ZnSeO3 (space group Pbca); optB88-vdW; formation energy per atom: -1.2 eV/atom; vs expt.: ZnSeO3 (phase not stated): formation enthalpy = -155.9 kcal/mol (298 K)
ZrGeTe4 (space group Cmc21); vdW-DF2; calculated band gap E_g: 0.5 eV; vs expt.: band gap = 0.5 eV (photoresponse onset)
α-dicobalt silicide; MACE-MPA-0 (a learned potential that was trained on PBE), at its own relaxed structure and not DFT's; volume: 11 Å3/atom; vs expt.: volume = 10.89 Å³/atom (diffraction)
Fe2P-type Pd2Ge; LAK; formation energy per atom: -0.4 eV/atom